Computed values

PBEsol gives Ba2Ag in I4/mcm, #140 (keeping the Ca2Ag lattice) (remark: without LO-TO splitting) a highest zone-center phonon frequency of 134 cm⁻¹.
GFN1-xTB (tight binding) gives Pb5Se4Te in R-3m (at 8 GPa) (remark: without LO-TO splitting) a highest zone-center phonon frequency of 202 cm⁻¹.
PET-OMat-S (machine-learned potential) gives TiTaCoAl5 in P4/mmm (remark: not the ground state; without LO-TO splitting) a highest zone-center phonon frequency of 361 cm⁻¹.
r2SCAN predicts that Al6As5Sb in P3m1, #156 (remark: without LO-TO splitting) has a highest zone-center phonon frequency of 389 cm⁻¹.
HSE06 gives ZnCd2Se3 in P3m1, #156 (-1% uniaxial strain parallel to [0001]) (remark: without LO-TO splitting) a highest zone-center phonon frequency of 233 cm⁻¹.
rVV10 predicts that VWS3Se in P3m1, #156 (keeping the TaWS3Se lattice) (remark: without LO-TO splitting) has a highest zone-center phonon frequency of 392 cm⁻¹.
SevenNet-0 (machine-learned potential) predicts that Mn2CoSn3 in Cmmm, #65 (remark: without LO-TO splitting) has a highest zone-center phonon frequency of 219 cm⁻¹.
PET-OMat-S+D3(BJ) (machine-learned potential) predicts that selenious anhydride (SeO2) in C2/c, #15 (remark: without LO-TO splitting) has a highest zone-center phonon frequency of 707 cm⁻¹.
PBEsol gives VRh in Cmmm (+1.5% biaxial strain in the (100) plane) (remark: without LO-TO splitting) a highest zone-center phonon frequency of 318 cm⁻¹.
PET-OMAD-S (machine-learned potential) gives BSi2Sb in I-42d (remark: without LO-TO splitting) a highest zone-center phonon frequency of 720 cm⁻¹.
optPBE-vdW predicts that Ag2HgGeS3Te in Cm, #8 (remark: without LO-TO splitting) has a highest zone-center phonon frequency of 335 cm⁻¹.
PBEsol predicts that Cd3SeTe2 in I-4m2 (remark: without LO-TO splitting) has a highest zone-center phonon frequency of 168 cm⁻¹.
PET-OMat-S (machine-learned potential) gives La2Pd2SnAs in P-6m2 (at 2 GPa) (remark: without LO-TO splitting) a highest zone-center phonon frequency of 212 cm⁻¹.
PBEsol gives ScAlN2 in P-4m2, #115 (under 8 GPa) (remark: without LO-TO splitting) a highest zone-center phonon frequency of 687 cm⁻¹.
PBEsol predicts that wurtzite zinc monoselenide in P63mc, #186 (remark: without LO-TO splitting) has a highest zone-center phonon frequency of 214 cm⁻¹. When ZnSe (zinc blende, F-43m) is measured, the highest zone-centre phonon is 205 cm⁻¹ (powder, 300 K, Raman scattering).
AM05 predicts that fluorite-type AuIn2 (-1.6% uniaxial strain parallel to [111]) (remark: without LO-TO splitting) has a highest zone-center phonon frequency of 137 cm⁻¹.
PBEsol predicts that columbium (Nb) in Fddd, #70 (under 6 GPa) (remark: without LO-TO splitting) has a highest zone-center phonon frequency of 244 cm⁻¹.
HSE06 predicts that MoAu3 in R-3m, #166 (remark: without LO-TO splitting) has a highest zone-center phonon frequency of 197 cm⁻¹.
HSE06 gives MgHgS2 in P3m1, #156 (remark: without LO-TO splitting) a highest zone-center phonon frequency of 360 cm⁻¹.
HSE06+D3(BJ) gives LaBr2 in R3m (+2.4% biaxial strain in the (0001) plane, other dimensions held) (remark: without LO-TO splitting) a highest zone-center phonon frequency of 183 cm⁻¹.
PBEsol predicts that CdHgZn2S4 in Cm (at 6 GPa) (remark: without LO-TO splitting) has a highest zone-center phonon frequency of 354 cm⁻¹.
MACE-MPA-0+D3(BJ) (machine-learned potential) predicts that titanium nitride bromide (TiNBr) in R-3m, #166 (uniaxial [11-20] strain of -3%, laterally clamped) (remark: without LO-TO splitting) has a highest zone-center phonon frequency of 551 cm⁻¹.
PET-OMat-S (machine-learned potential) predicts that Cu10SnGe in C2/m, #12 (remark: without LO-TO splitting) has a highest zone-center phonon frequency of 232 cm⁻¹.
MACE-MPA-0 (machine-learned potential) predicts that VRuIrGa in F-43m, #216 (under 1.5 GPa) (remark: without LO-TO splitting) has a highest zone-center phonon frequency of 227 cm⁻¹.
PBEsol gives Li2NbAsO6 in R-3, #148 (remark: without LO-TO splitting) a highest zone-center phonon frequency of 846 cm⁻¹.
r2SCAN gives Hg2Mg4SeTe5 in P3m1, #156 (remark: without LO-TO splitting) a highest zone-center phonon frequency of 300 cm⁻¹.
SOGGA predicts that RbKCl2 in Fm-3m (remark: without LO-TO splitting) has a highest zone-center phonon frequency of 132 cm⁻¹.
SevenNet-l3i5 (machine-learned potential) gives BaPbHgO2Br2 in Cm (remark: without LO-TO splitting) a highest zone-center phonon frequency of 555 cm⁻¹.
HSE06 gives Cs2CdZrO4 in I-4, #82 (remark: without LO-TO splitting) a highest zone-center phonon frequency of 756 cm⁻¹.
PBEsol gives NbCoGa2 in P4/mmm, #123 (remark: without LO-TO splitting) a highest zone-center phonon frequency of 254 cm⁻¹.
r2SCAN predicts that YNbN2 in P63/mmc, #194 (remark: without LO-TO splitting) has a highest zone-center phonon frequency of 672 cm⁻¹.
AM05 gives bismuth oxyselenide (Bi2O2Se) in I4/mmm, #139 (shear strain of +1.5% between the [001] and [110] directions) (remark: without LO-TO splitting) a highest zone-center phonon frequency of 441 cm⁻¹.